Computed values

CoGe (cobalt monogermanide) [#221], (110) slab, 10.2 Å thin film; PBEsol; D(E) averaged from about 0.2 eV below to about 0.2 eV above EF 0.652 states/eV per atom; electron spin polarization in an energy window around EF -3.15 %; max. atomic spin moment ms 0.626 μ_B
defect chalcopyrite CdGa2Te4 [I-4], neutral Cd vacancy, 35-atom cell, from the pure elements; r²SCAN (remark: doubtful: it includes the strain energy of another functional's geometry); formation energy 2.30 eV
ordered In0.5Al0.5N [#160], neutral Al vacancy (VAl), calculated in a cell of 28 atoms; PBE; average outward relaxation of the first-neighbor shell around the defect 0.386 Å; greatest distance moved by any host atom 0.449 Å
rock-salt SnSe [Fm-3m], (001) surface, 12.1 Å film; r²SCAN; ionization energy 4.28 eV [experiment: SnSe (orthorhombic (GeS-type, Pnma)): ionisation energy 4.92 eV ((100) face, XPS secondary cut-off)]
ordered ZnS0.5Te0.5 [#156]; WC; V/N 23.4 Å^3/atom
ordered Ge0.75Si0.25 [#186]; HSE06; calculated electronic band gap 0.90 eV
C3NbTaW [#107], neutral W on the Ta site (WTa), 30-atom cell, chemical potentials of the pure elements; MACE-MPA-0 (machine-learned potential); formation energy 1.79 eV
ZrO2 (zirconium dioxide) [#12]; r²SCAN; smallest interatomic separation 1.928 Å
N3NbTi2 [#71], neutral N vacancy (VN) (site 2 of 2), calculated in a cell of 30 atoms; PBE; D(E) averaged from about 0.4 eV below to about 0.4 eV above EF 0.444 states/eV per atom
In3O12Y5 [#1]; PBEsol; static dielectric constant κ 19.5
alpha-cristobalite SiO2 [P41212], (001) surface, 8.6 Å film; LDA; CBM depth below vacuum 4.57 eV [experiment: SiO2 (amorphous): electron affinity 0.9 eV (298 K)]
In4NP2Sb [#115], As substitutional on P (AsP), 1 out of 8; PBE; lattice parameter a 4.194 Å; cell length c 11.69 Å; average distance from the dopant site to its 4 nearest neighbors 2.640 Å; relative change in mean atomic volume 0.703 %